With PBEsol+DMFT, we obtain for Ni₃Te₄ (C2/m) (at p = 4.5 GPa) a calculated band gap of 0.00 eV. With r2SCANh, we obtain for Cs₂LiNF₆ (Fm-3m) (at p = 3 GPa) a calculated band gap of 3.91 eV. Calculations on Sn₂TiSSe₅ (P3m1) with HSE06 yield a calculated band gap of 1.02 eV. With GW (G₀W₀@PBE), we obtain for gallium oxide (Ga₂O₃) (Pbca) a calculated band gap of 4.27 eV. When Ga2O3 (β, monoclinic) is measured, the band gap is 4.6 eV (direct, approximate). With r²SCAN, we obtain for gamma titanium aluminide (+1.5% shear, axes [110] and [001]) a calculated band gap of 0.00 eV. When unstrained TiAl (phase not stated) is measured, the band gap is 0 eV (metallic, no gap). Calculations on Ti₂Nb₂WRu₃ (P4mm) (ordered, space group P4mm, 17% unlike pairs) with HSE12s yield a calculated band gap of 0.00 eV. With HSE06+D3, we obtain for CCl₃F₃Si (C2/m) a calculated band gap of 7.86 eV. With GGA-PBEsol, we obtain for Cd3MgSSe3 (P3m1) a calculated band gap of 0.88 eV. With r2SCAN+SOC, we obtain for LaNiO₃ (R-3c) (+2.4% [1-100] uniaxial strain, lateral dimensions fixed) a calculated band gap of 0.00 eV. As measured, unstrained LaNiO3 (R-3c) has a band gap of 0 eV (a metal, no gap). Calculations on Mn₂Li₅Ga (Pbam) with GGA-PBEsol yield a calculated band gap of 0.00 eV. Calculations on MgIn2Te4 (I422) (at 4 GPa) with MS2 yield a calculated band gap of 0.00 eV. Calculations on CaIrGeSn (Cmc2₁) (at p = 2 GPa) with r²SCAN yield a calculated band gap of 0.00 eV. With rev-vdW-DF2, we obtain for V₃In (P4/mmm) (at the lattice parameters of Nb₃In) a calculated band gap of 0.00 eV. Measurements on unstrained V3In (A15, Pm-3n) find a band gap of 0 eV (a metal, no gap). With GGA-PBEsol, we obtain for Au₂ZnGeS₄ (Pmn2₁) a calculated band gap of 0.74 eV. Calculations on FrCsNaSb (P-3m1) with B1WC yield a calculated band gap of 1.05 eV. Calculations on Hg₃S₂Se (P-4m2) with GGA-PBEsol yield a calculated band gap of 0.00 eV.